First-principles data

Pb2Ti3O8 (space group C2/m), +1.5% biaxial strain in the (010) plane, other dimensions held; DFT (PBEsol); low-frequency dielectric constant: 100.0
orthorhombic Hf3 O8 Si1 (space group Immm); PET-OMAD-S (machine-learned potential); v_t (polycrystal): 3.502 km s⁻¹; elastic Debye temperature θ_D: 520.6 K
trigonal Al4 Ga1 In1 P6 (space group P3m1); revPBE0; calculated E_g: 2.54 eV
NiGaAs (space group F-43m); MACE-MPA-0 (machine-learned potential); Hill shear modulus: 29.44 GPa; modulus of elasticity (Hill average): 80.58 GPa; stiffness matrix element C11: 146.2 GPa; stiffness matrix element C12: 80.34 GPa; stiffness matrix element C44: 27.33 GPa; Hill-averaged Poisson ratio: 0.369
Al3N2As (space group Cm); DFT (r2SCAN); mass per unit volume: 3.652 g/cc; avg. NN distance r_NN: 1.990 Å; lattice parameter a: 17.58 Å; length of lattice vector b: 3.378 Å; c-axis lattice parameter: 5.948 Å; interaxial angle β in the conventional cell: 108.7 °
tetragonal Sb1 Si1 Ta1 (space group P4/nmm); DFT (PBEsol) (remark: without LO-TO splitting); highest-frequency Γ mode without LO–TO splitting: 368 cm^-1
Y2AlSi2 (space group Immm); HISS; V/N: 20.1 Å³ per atom; vs experiment: volume = 20.17 Å³/atom (diffraction)
Cu4Zn2Al (space group I4/mmm); mBEEF; DOS near E_F (about ±0.2 eV): 0.262 states/eV per atom
trigonal Ba1 O8 Ti1 V2 (space group P-3m1), on the lattice of BaHfV2O8; hybrid DFT (HSE06); avg. NN distance r_NN: 1.820 Å; average distance from the Ti site to its 6 nearest neighbors: 1.959 Å
rhombohedral Ga1 In1 O4 Zn1 (space group R3m), -2% biaxial strain in the (0001) plane; SevenNet-0 (machine-learned potential); V/N: 11.9 Å³ per atom
hexagonal Cu1 Eu2 P2 Pd1 (space group P-6m2); MACE-MPA-0 (machine-learned potential); bulk modulus K: 73 GPa
CaMg2Te3 (space group Immm); MACE-MPA-0 (machine-learned potential); bulk modulus K: 41 GPa
Sn2Sb2STe4 (space group P-3m1); PBE0; calculated E_g: 0.98 eV
L12 Pt3Ni, +6.75% shear strain between [110] and [001]; MEAM (force field); lowest optical-branch frequency at the BZ center (negative for an imaginary mode): 117.8 cm^-1
tetragonal Ag2 Ni2 Zn1 (space group I4/mmm); optB86b-vdW; DOS near E_F (about ±0.2 eV): 0.399 states/eV per atom
MgLaNi2P2 (space group P-3m1), -1.5% biaxial strain in the (11-20) plane, other dimensions held; DFT (r2SCAN) (remark: without LO-TO splitting); highest-frequency Γ mode without LO–TO splitting: 338 cm^-1